Computed values

| Compound | Symmetry | Case | observed | Theory | Remark | Result |
|---|---|---|---|---|---|---|
| BaBr₃ | P-1 | - | - | SOGGA11-X | - | calculated energy gap 4.58 eV |
| TaZrMo₂P₄ | Amm2 | - | - | DFT (PBEsol) | - | compression modulus 201 GPa |
| VZn | P21/m | - | - | HSE06 hybrid DFT | doubtful | Fermi-surface average of v_F 3.300 10⁵ m/s |
| CuAlTe2 | I-42d | - | - | DFT (PBEsol) | doubtful | static dielectric constant ε_0 11.6 |
| BaO₃ | Aea2 | at 10 GPa | - | optB88-vdW | without LO-TO splitting | maximum zone-center phonon frequency (no LO-TO splitting) 877 cm-1 |
| KRb₃AuICl₂ | Pm | - | - | TM | - | cell volume per atom 38.3 Å³/atom |
| PtMnS₄ | P2/m | - | - | r²SCAN+rVV10+SOC | not the ground state | maximum atom-resolved spin moment 3.202 Bohr magnetons; max. abs. orbital moment on a single atom 0.003 Bohr magnetons |
| MoBr₃ | R-3c | - | MoBr3 (Pmmn): volume 28.53 Å³/atom (diffraction) | DFT-LDA | not the ground state; doubtful | cell volume per atom 23.2 Å³/atom |
| LiFeF₆ | R-3 | +5.4% shear strain between [0001] and [11-20] | - | GW (G0W0 from r²SCAN) | - | calculated energy gap 5.44 eV |
| LiCdSeI | R3m | on the lattice of LiHgSeI | - | r2SCAN meta-GGA | - | mean nearest-neighbour distance 2.616 angstrom; ⟨d⟩ from the Cd site to its 3 NNs 2.653 angstrom |
| Cs2Li4BrCl5 | I-42m | - | - | HSE06 hybrid DFT | - | maximum phonon frequency at Γ (simulation cell) 386.8 cm-1; mixing enthalpy with respect to P-4m2 CsLi₂Br₃ and P-4m2 CsLi₂Cl₃ 7.620 meV per atom |
| PdCd₂ | I4/mcm | - | - | mBEEF | - | mean density of states in a window of roughly ±0.4 eV centred on E_F 0.282 states/eV per atom |
| In5P2As2Sb | Cm | - | - | optPBE-vdW | - | cell volume per atom 29.9 Å³/atom |
| Pb₂ScTaO₆ | P4/mmm | - | - | HLE17 | doubtful | CBM effective mass 0.51 m_0 |
| Ti₂ZnN MAX phase | - | -1.2% uniaxial strain along [1-100] | - | DFT (PBEsol) | - | mean density of states in a window of roughly ±0.2 eV centred on E_F 0.557 states/eV per atom; energy relative to the unstrained structure 1.725 meV per atom; σ (uniaxial, tension positive) -3.302 GPa |
| Fe₂Ga₂Ge | P-3m1 | - | - | SevenNet-0 (machine-learned potential) | not the ground state | elastic constant C44 22.91 GPa; VRH Poisson's ratio 0.379; longitudinal sound speed in the polycrystalline material 3.949 km s⁻¹; transverse acoustic velocity v_T in polycrystalline form 1.744 km s⁻¹; elastic Debye temperature θ_D 242.3 K |
| Al₃GaP₂As₂ | Amm2 | +1.6% uniaxial strain along [100] | - | r²SCAN+D3(BJ) | - | cell volume per atom 21.5 Å³/atom |
| Zr₃CdC | Pm-3m | on the lattice of Zr3InC | - | r²SCAN+rVV10 | - | mean density of states in a window of roughly ±0.2 eV centred on E_F 0.502 states/eV per atom |
| TiMo6Ga | Amm2 | - | - | r2SCAN meta-GGA | - | cell volume per atom 15.6 Å³/atom |
| Mg₂Hg₂Se₃Te | P3m1 | - | - | GW (G0W0 from HSE06) | - | calculated min. direct gap 1.059 eV |
| Nb₂AuC | R-3m | +1% biaxial strain in the (10-10) plane | - | HSE06 hybrid DFT | - | lowest optical-branch frequency at the BZ center (negative for an imaginary mode) 71.61 cm-1 |
| chalcopyrite ZnSiAs₂ | I-42d | - | band gap 1.7 eV | DD-r²SCANH | - | calculated energy gap 1.77 eV |
| Fe₃Al | Fm-3m | +1.2% biaxial strain in the (111) plane | unstrained Fe3Al (Fm-3m): ordered moment 1.46 μB (for Fe, Fe II site, average) | r2SCAN meta-GGA | - | mean density of states in a window of roughly ±0.2 eV centred on E_F 0.875 states/eV per atom; Fermi-surface average of v_F 3.123 10⁵ m/s; spin polarisation of the electronic states near the Fermi level -62.04 %; maximum atom-resolved spin moment 2.682 Bohr magnetons; energy relative to the unstrained structure 2.406 meV per atom; average in-plane stress (tensile positive) 2.951 GPa |
| Zr2VC3 | P-3m1 | - | - | mBEEF | - | cell volume per atom 11.5 Å³/atom |